Calculated properties

intermetallic Ta3Mo5 in Imm2 (+2% biaxial strain in the (100) plane) was studied in PBEsol, where its volume equals 16.5 Å³/atom. W2MoSe6 (tungsten molybdenum selenide) in P-6m2 (at 1.5 GPa) was studied in PET-OMat-S+D3(BJ) (machine-learned potential), where its volume equals 19.9 Å³/atom. Within r2SCAN, Bi2GeO5 in Cmc21 (-1.2% uniaxial strain along [010]) is found to have a volume of 14.6 Å³/atom. In experiments on unstrained Bi2GeO5 (Cmc21), the volume is 14.46 Å³/atom (diffraction). FeSc4SeS2 in P2/m was studied in HSE12s, where its volume equals 18.7 Å³/atom. Within PBEsol, hexagonal La2O3 in P-3m1 is found to have a volume of 15.9 Å³/atom. Experiment gives La2O3 (Ia-3) a volume of 18.62 Å³/atom (diffraction). intermetallic Gd3Zr2AlSn3 in P63/mcm was studied in PBE+U, where its volume equals 25.1 Å³/atom. NpSi2 in C2/c was studied in MACE-MPA-0 (machine-learned potential), where its volume equals 18.3 Å³/atom. Within SevenNet-0 (machine-learned potential), intermetallic Ti7Mo in P4/mmm (remark: doubtful: it relaxed to a cell whose proportions differ from the given one's by over 8%) is found to have a volume of 16.8 Å³/atom. C6H12N2S4 in P-1 (at 2 GPa) was studied in rVV10, where its volume equals 9.7 Å³/atom. Sn2Cd6S7Se in P3m1 was studied in SevenNet-0 (machine-learned potential), where its volume equals 28.4 Å³/atom. Within PBEsol, Ba2MnWO6 (barium manganese tungsten oxide) in I4/mmm (remark: not the ground state) is found to have a volume of 13.5 Å³/atom. Within WC, GaS in I4/mmm is found to have a volume of 17.5 Å³/atom. As measured, GaS (P63/mmc) has a volume of 21.57 Å³/atom (diffraction). intermetallic Au3Bi in I4/mmm was studied in r2SCAN, where its volume equals 20.4 Å³/atom. Within PET-MAD-S 1.6 (machine-learned potential), NaYPo2 in R-3m is found to have a volume of 33.5 Å³/atom. ZnCdPb2O2S2 in P3m1 was studied in rVV10, where its volume equals 21.2 Å³/atom. Within r²SCAN+rVV10, C14H4S12 in P-1 is found to have a volume of 15.0 Å³/atom. Measurements on it find a volume of 15.67 Å³/atom (292 K, diffraction). Within r²SCAN+D3(BJ), C18H14O2S2 in P-1 (at 4 GPa) is found to have a volume of 8.6 Å³/atom. In experiments on C18H14O2S2 (P-1) at ambient pressure, the volume is 10.94 Å³/atom (293 K, diffraction). intermetallic LiY2Cu2 in P4/mbm (at 4 GPa) was studied in HISS, where its volume equals 20.6 Å³/atom. Within PET-OMat-S (machine-learned potential), intermetallic VCrFe4Pt18 in I4/mmm (-0.8% biaxial strain in the (001) plane) (remark: not the ground state) is found to have a volume of 14.8 Å³/atom. intermetallic Zr3Bi2Sn in Cmcm was studied in HSE06, where its volume equals 24.6 Å³/atom. Within HSE06, intermetallic YRu in P63/mmc is found to have a volume of 22.8 Å³/atom. Within MACE-MPA-0 (machine-learned potential), BaTaCoO6 (barium tantalum cobalt oxide) in P312 is found to have a volume of 14.9 Å³/atom. Ga5P2AsSb2 in I-4m2 was studied in PBEsol, where its volume equals 23.8 Å³/atom. Sc2FeZn4Ge2 in I4/mmm (spins alternating (110) planes) was studied in PBEsol, where its volume equals 16.4 Å³/atom. Within PBEsol, intermetallic HfCd in P4/nmm is found to have a volume of 20.6 Å³/atom. Within SevenNet-0 (machine-learned potential), intermetallic V3Cr5 in P4/mmm (-1% biaxial strain in the (110) plane) is found to have a volume of 12.1 Å³/atom. Within HSEsol, intermetallic TiNb4 in C2/m is found to have a volume of 17.3 Å³/atom. Within HSE06, CdHg3S4 (cadmium mercury sulfide) in Amm2 is found to have a volume of 26.0 Å³/atom. Within PBEsol, SrMgSn2Se4 (strontium magnesium tin selenide) in Cmmm (+1.5% biaxial strain in the (100) plane) is found to have a volume of 26.2 Å³/atom. Within r2SCAN, U3O8 (uranium oxide) in Cmmm (+0.75% biaxial strain in the (010) plane) is found to have a volume of 15.4 Å³/atom. In the lab, unstrained U3O8 (C222) shows a volume of 15.08 Å³/atom (diffraction). MgHfTe2 (magnesium hafnium telluride) in P63/mmc was studied in optB88-vdW, where its volume equals 25.6 Å³/atom. Within MACE-MPA-0 (machine-learned potential), Ba2SnTe3 (barium tin telluride) in C2/c is found to have a volume of 41.3 Å³/atom.